Calculated properties

moganite (silica), ε_[100] = -3%, uniaxial by PBEsol -> calculated smallest direct gap 5.933 eV [measured: unstrained SiO2 (P42/mnm): optical gap = 8.75 eV (single crystal, 290 K, optical absorption threshold)]
tetragonal PbBaO2 in P4/mmm by HSE06 -> calculated smallest direct gap 1.238 eV, hole mass (harmonic mean over directions) 0.205 m_e, shear modulus (Hill average) 40.46 GPa, Young's modulus (Hill average) 104.9 GPa, elastic constant C11 133.7 GPa, elastic constant C12 64.41 GPa
Ga6N2P3As in P3m1, +1.5% shear strain between [1-100] and [0001] by MN15 -> calculated smallest direct gap 1.319 eV
2H-molybdenum disulfide, at 2 gigapascals by mBEEF -> calculated smallest direct gap 1.707 eV